Computed values

intermetallic Sr2Ir [C2/m] | PET-OMAD-S (machine-learned potential) (remark: without LO-TO splitting) | highest Γ-point phonon frequency 158 cm^-1
cesium gallium selenide (CsGaSe3) [Cc], shear strain of +4.5% between the [100] and [010] directions | DFT (LDA) | calculated minimum vertical band gap 1.674 eV; vs experiment: unstrained CsGaSe3 (monoclinic, one-dimensional chains with diselenide units, P21/c): band gap = 2.17 eV (powder, UV/vis diffuse reflectance)
NpAsTe [P4/nmm], +3% uniaxial strain along [001] | r2SCAN+SOC | calculated E_g 0.00 eV
Sn3Ba8GeP8 [P1], -0.8% equibiaxial strain in (001) | DFT-HSE06 | calculated minimum vertical band gap 0.898 eV
intermetallic TiTaAl [P63/mmc] | DFT-PBEsol | bulk modulus B 157 GPa
BaGa2Te4 [Cccm] | DFT-r2SCAN | ΔE_f -0.95 eV per atom
Y5Lu3Sb8 [R-3m] | MACE-MPA-0 (machine-learned potential) | ΔE_f -1.11 eV per atom
Hg4Mg3Se2Te5 [R3m] | SevenNet-0 (machine-learned potential) | bulk modulus B 35 GPa